Q: What does DFT (r2SCAN) give for LuHf2Pt3Sn2Bi (space group P-4m2)?
A: The ΔHf is -1.1 eV per atom.

Q: What does DFT (r2SCAN) give for V₁₆Sn₃NiO₄₈ (space group P1)?
A: The ΔHf is -2.3 eV per atom.

Q: What does DFT (r2SCAN) give for Ti₅ScN₄ (space group Pmmm)?
A: The ΔHf is -1.7 eV per atom.

Q: What does DFT (r2SCAN) give for Ta₂K₄Se₉ (space group P1̄)?
A: The ΔHf is -1.1 eV per atom.

Task: estimate the r²SCAN+rVV10 result for Ga₂Sb₄O₈S (space group P4̄2₁c).
Answer: ΔHf -1.4 eV per atom

Task: estimate the r²SCAN+D4 result for NbTe2Br2 (space group C2/m).
Answer: ΔHf -0.7 eV per atom

Q: What does hybrid DFT (HSE06) give for LuHfTaO6 (space group P212121)?
A: The ΔHf is -3.4 eV per atom.

Q: What does DFT (r2SCAN) give for Ir₇Mg₄Ge₆ (space group Im3̄m)?
A: The ΔHf is -0.5 eV per atom.

Task: estimate the r²SCANh result for Sc₅PtBi₅PbSr₁₂O₃₆ (space group P1).
Answer: ΔHf -2.5 eV per atom

Task: estimate the hybrid DFT (HSE06) result for BaCo2F6 (space group Fm-3m).
Answer: ΔHf -3.0 eV per atom

Q: What does r²SCANh give for Zr₄SrN₆ (space group P2/m)?
A: The ΔHf is -1.8 eV per atom.

Q: What does DFT (r2SCAN) give for NiScP (space group Pnma)?
A: The ΔHf is -1.3 eV per atom.

Q: What does DFT (r2SCAN) give for MgNiGa₂B₄O₁₂ (space group P1̄)?
A: The ΔHf is -2.2 eV per atom.

Task: estimate the r²SCAN+rVV10 result for silica (space group C2).
Answer: ΔHf -3.0 eV per atom
Measurements on SiO2 (P3221) find a formation enthalpy of -910.6 kJ/mol (298.15 K, CODATA key value).

Task: estimate the DFT (r2SCAN) result for Th₂LaC₆ (space group C2/c).
Answer: ΔHf -0.4 eV per atom

Task: estimate the hybrid DFT (HSE06) result for Zn₂LiBS₄ (space group Pmc2₁).
Answer: ΔHf -0.9 eV per atom